{"formula": "LiI", "sg": "P63/mmc", "xc": "RPBE+D3", "average electron effective mass [mₑ]": 0.30}
{"formula": "SnSSe", "case": "sheet", "xc": "LDA+SOC", "calculated band-gap energy [eV]": 0.72}
{"formula": "SrPbTi2O6", "sg": "P4/mmm", "case": "pressure: 9 GPa", "xc": "r²SCAN", "harmonic average of the effective mass of holes over crystal directions [mₑ]": 0.841}
{"formula": "orthorhombic platinum silicide", "sg": "Pnma", "xc": "PBE", "electronic density of states near the Fermi level (within about 0.2 eV) [states/eV per atom]": 0.234, "G_VRH [GPa]": 68.68, "Young's modulus (Voigt–Reuss–Hill average) [GPa]": 181.9}
{"formula": "ordered FeS0.5Te0.5", "case": "sheet", "xc": "PBEsol", "remark": "doubtful", "calculated band-gap energy [eV]": 0.00}
{"formula": "GaAlN2", "sg": "P3m1", "xc": "PBE", "harmonic average of the effective mass of holes over crystal directions [mₑ]": 0.667}
{"formula": "GaS", "case": "sheet", "xc": "PBE+D3(BJ)", "formation energy per atom [eV atom⁻¹]": -0.66}
{"formula": "PdAg4Cd2In", "sg": "R-3m", "case": "pressure: 4.5 GPa", "xc": "PBE", "relative volume variation [%]": -4.682}
{"formula": "Co2OS", "sg": "R-3m", "case": "↑↓↑↓ spin stacking of (11-20) planes", "xc": "PBEsol", "net spin moment [Bohr magnetons per atom]": 0.00}
{"formula": "Mg2Zn4S3Te3", "sg": "P3m1", "xc": "PET-OMat-S (machine-learned potential)", "remark": "without LO-TO splitting", "ω_max(Γ) [cm-1]": 319}
{"formula": "Al (aluminum)", "sg": "Fm-3m", "case": "initial structure: fcc", "lab value": "volume 16.41 Å³/atom (diffraction)", "xc": "PET-MAD-S 1.6 (machine-learned potential)", "V/N [Å³/atom]": 15.9}
{"formula": "GeSiO4", "sg": "Fmmm", "case": "at 4 GPa", "xc": "HSE06@PBE", "calculated band-gap energy [eV]": 6.35}
{"formula": "M'-yttrium tantalate", "case": "-2.25% (001) biaxial strain", "lab value": "YTaO4 (M' monoclinic, P2/c): density 7.55 g/cm³ (lightly doped phosphor); YTaO4 (P2/c): a = 5.109, c = 5.296 Å (powder, synchrotron X-ray diffraction, on the paper's own axes)", "xc": "PBEsol", "unit cell dimension a [Å]": 4.990, "b lattice parameter [Å]": 5.300, "cell length c [Å]": 5.365, "density ρ [g/cm3]": 7.861, "average nearest-neighbor distance [Å]": 1.967, "distance from tantalum to the closest atom in its first coordination shell [Å]": 1.866}
{"formula": "WP2 (tungsten diphosphide)", "sg": "Cmc21", "case": "uniaxially strained by -2.4% along [100]", "xc": "PW91", "electronic density of states near the Fermi level (within about 0.2 eV) [states/eV per atom]": 0.161}
{"formula": "CdZnSnO4", "sg": "Imma", "xc": "LDA", "remark": "doubtful", "harmonic average of the effective mass of holes over crystal directions [mₑ]": 1.816}
{"formula": "Fe2CoPt", "sg": "Cmcm", "case": "[010], [100] shear strain component = +1.5%", "xc": "PBEsol", "net spin moment [Bohr magnetons per atom]": 1.84}
{"formula": "CdZn5SeTe5", "sg": "P3m1", "case": "+0.8% (11-20) biaxial strain", "xc": "PET-OMAD-S (machine-learned potential)", "strain energy Es [meV/atom]": 0.997, "average in-plane normal stress (+ tensile, − compressive) [GPa]": 0.696}
{"formula": "ZrMoO5", "sg": "I4mm", "case": "pressure: 8 GPa", "xc": "PBEsol", "unit cell dimension a [Å]": 5.242, "cell length c [Å]": 9.121, "density ρ [g/cm3]": 3.540, "average nearest-neighbor distance [Å]": 1.821, "distance from oxygen to the closest atom in its first coordination shell [Å]": 1.759, "largest O–ligand distance in the first coordination shell [Å]": 1.984}
{"formula": "ordered NiIn0.25Ga0.25Al0.5", "sg": "Pmmm", "xc": "PBE", "electronic density of states near the Fermi level (within about 0.2 eV) [states/eV per atom]": 0.432}
{"formula": "Ag4FeSbO6", "sg": "C2/c", "xc": "r²SCAN", "net spin moment [Bohr magnetons per atom]": 0.00}
{"formula": "Ni2In3", "sg": "P-3m1", "xc": "LDA", "electronic density of states near the Fermi level (within about 0.2 eV) [states/eV per atom]": 0.322}
{"formula": "NiTiO3", "sg": "R3c", "lab value": "NiTiO3 (R-3): ordered moment 2.3 μB (for Ni, neutron diffraction)", "xc": "HSE06", "calculated Eg^dir [eV]": 4.013, "maximum atom-resolved spin moment [μ_B]": 1.683}
{"formula": "VSSe", "case": "sheet", "xc": "PBE", "net spin moment [Bohr magnetons per atom]": 0.30}
{"formula": "rock-salt sodium bromide", "case": "pressure: 1.5 GPa", "lab value": "NaBr (Fm-3m) at ambient pressure: band gap 7.1 eV", "xc": "HSE06@PBE", "calculated band-gap energy [eV]": 5.51}